Simulation summary

[LDA] Rb3Cr3Se2S4 (P1, No. 1) (remark: doubtful: it includes the strain energy of another functional's geometry): RbCrSe2–RbCrS2 mixing energy (R3m endmembers as reference) = 8.557 meV/atom
[B1WC] SnPtO4 (Cmmm, No. 65) (remark: doubtful): calculated minimum direct energy gap = 1.139 eV
[SevenNet-l3i5 (machine-learned potential)] Mo4Cu3Pt (Fmm2, No. 42): formation energy per atom = 0.1 eV atom⁻¹
[WC] zinc-blende ZnS (F-43m): calculated minimum direct energy gap = 2.047 eV; vs lab value: band gap 3.6 eV (β, 0 K)
[HSE06] orthorhombic tridymite (silicon(IV) oxide) (C2221, No. 20), biaxial ε∥ = -2%, (100) plane: a = 4.980 Å, b-axis length = 8.680 Å, c-axis lattice parameter = 8.181 Å, mass density = 2.257 g/cm^3, average nearest-neighbor distance ⟨dNN⟩ = 1.603 Å, minimum distance from Si to its nearest neighbors = 1.597 Å; vs lab value: SiO2 (C2221): a = 5.034, b = 8.755, c = 8.212 Å (diffraction, on the paper's own axes); unstrained SiO2 (α-tridymite, C2221): density 2.26 g/cm³ (natural mineral)
[optB88-vdW] Ba3BrCl5 (Amm2): volume per atom = 30 A^3/atom
[WC] Mg2CdZnTe4 (P-4m2, No. 115): formation energy per atom = -0.5 eV atom⁻¹
[LDA] Ag3Al (P63/mmc, No. 194): DOS near EF (about ±0.2 eV) = 0.300 states/eV per atom
[SG4] Mg4IrCuIn2 (P-6m2, No. 187): DOS near EF (about ±0.2 eV) = 0.367 states/eV per atom
[r²SCAN] Li4CdN2 (R-3m, No. 166) (remark: doubtful): formation energy per atom = -0.4 eV atom⁻¹
[r²SCAN] CsCuClI (Cmcm, No. 63): highest zone-center phonon frequency of the computed cell = 232.5 cm⁻¹
[r²SCAN+D3(BJ)] SbS2 (C2/m, No. 12): a = 13.68 Å, b-axis length = 3.923 Å, c-axis lattice parameter = 5.497 Å, mass density = 4.434 g/cm^3, average nearest-neighbor distance ⟨dNN⟩ = 2.320 Å, β (conventional cell) = 109.3 degrees
[r²SCAN+D3(BJ)] SnBr3 (C2/m): calculated energy gap = 2.5 eV
[r²SCAN+D3(BJ)] CaThI6 (C2/m): formation energy per atom = -1.8 eV atom⁻¹
[PET-OMAD-S (machine-learned potential)] alpha-zirconium monosilicide (Pnma, No. 62): Debye characteristic temperature from elastic data = 505.5 K
[WC] Rb4AuI3 (Cmmm, No. 65): CBM effective mass = 0.82 m0
[HISS] YPt2NiB (P4/mmm, No. 123): lowest Γ-point phonon frequency excluding acoustic modes (imaginary reported as negative) = -64.96 cm⁻¹
[HSE06+BSE] ScYO3 (R-3, No. 148): binding energy Eb of the lowest-energy direct exciton = 0.812 eV, optical gap (lowest bright exciton) = 5.503 eV, n_BSE(589 nm) = 2.154
[PBEsol] Hg2ZnSSe2 (P3m1): K0 = 56 GPa
[r²SCAN] Ni4Ag4Ge (I4/mmm, No. 139): volume per atom = 14 A^3/atom
[MACE-MPA-0 (machine-learned potential)] LaNiRuSn2 (I-4m2): K0 = 91 GPa
[PET-OMAD-S (machine-learned potential)] Cd2Zn2STe3 (P3m1, No. 156) (remark: without LO-TO splitting): top zone-centre optical mode = 277 cm⁻¹
[PBEsol] YNi2In4 (I4/mmm, No. 139): formation energy per atom = -0.1 eV atom⁻¹
[LDA] Al3P2As (Imm2, No. 44) (remark: without LO-TO splitting): top zone-centre optical mode = 437 cm⁻¹